Calculated properties

Within GGA-PBEsol, K1 La1 O4 Ti1 [No. 129] (+2% biaxial strain in the (001) plane) is found to have a unit cell dimension a of 3.895 angstrom, a lattice constant c of 13.13 angstrom, a mass density of 4.833 g/cm^3, a mean nearest-neighbor separation of 2.114 angstrom, a shortest K nearest-neighbour distance of 2.738 angstrom and a maximum distance from K to its first-shell neighbors of 2.764 angstrom. When unstrained K1 La1 O4 Ti1 (P4/nmm) is measured, a = 3.841, c = 13.47 Å (298 K, diffraction).

Within PET-MAD-S 1.6 (machine-learned potential), Cs2GeCl6 [Fm-3m] (-2.25% biaxial strain in the (001) plane) is found to have an energy difference ΔE with respect to the unstrained lattice of 2.232 meV per atom and an average in-plane normal stress (+ tensile, − compressive) of -0.531 GPa.